Task: estimate the DFT-LDA result for monoclinic Zn3Hg2MgCaS7 (Cm) (at 2 gigapascals).
Answer: theoretical E_g 1.36 eV

Q: What does HSE06 hybrid DFT give for hexagonal vanadium gallium carbide (V2GaC) (P6_3/mmc) (+2.4% (10-10) biaxial strain, out-of-plane dimension fixed)?
A: The theoretical E_g is 0.00 eV.

Q: What does r2SCAN meta-GGA give for tetragonal GaInAsSb (P4/mmm) (at 1.5 gigapascals)?
A: The theoretical E_g is 0.00 eV.

Task: estimate the HSE06 hybrid DFT result for tetragonal intermetallic Y2Cu2In (P4/mbm).
Answer: theoretical E_g 0.00 eV

Task: estimate the HSE03 result for cubic intermetallic VCo (Pm-3m) (+3% strain along [111], no Poisson relaxation).
Answer: theoretical E_g 0.00 eV

Q: What does DD-RSH-CAM give for trigonal Zn5MgSe2Te4 (P3m1)?
A: The theoretical E_g is 1.91 eV.

Q: What does DFT (PBEsol) give for tetragonal Sr4As2O (I4mm)?
A: The theoretical E_g is 1.07 eV.

Task: estimate the HSE06 hybrid DFT result for Zn2PN3 (Cmc21) (+2% biaxial strain in the (001) plane, other dimensions held).
Answer: theoretical E_g 3.87 eV
When unstrained Zn2PN3 (Cmc21) is measured, the band gap is 4.2 eV (powder, N K-edge X-ray emission and absorption spectroscopy).

Q: What does r2SCAN meta-GGA give for triclinic C6H3I2NSe3 (P-1)?
A: The theoretical E_g is 0.44 eV.

Q: What does mTASK give for orthorhombic calcium zinc telluride (Ca2ZnTe3) (Immm)?
A: The theoretical E_g is 1.67 eV.

Q: What does HSEsol give for Pt3Si (C2/m)?
A: The theoretical E_g is 0.00 eV.

Q: What does TPSSh give for Al8N4AsP3 (Cm) (+0.75% uniaxial strain along [010])?
A: The theoretical E_g is 0.66 eV.